How well do first-principles methods describe α-Cu2P2O7?

Curie-Weiss temperature
- calculated, r2SCAN meta-GGA: -79 K
- experiment: -61 K (from the magnetic susceptibility, on a powder)

Density
- calculated, r2SCAN meta-GGA: 4.06 g/cm³
- calculated, r2SCAN+rVV10: 4.15 g/cm³
- experiment: 4.15 g/cm³

Volume
- calculated, r2SCAN+rVV10: 10.96 Å³/atom
- calculated, r2SCAN meta-GGA: 11.19 Å³/atom
- experiment: 10.97 Å³/atom (diffraction)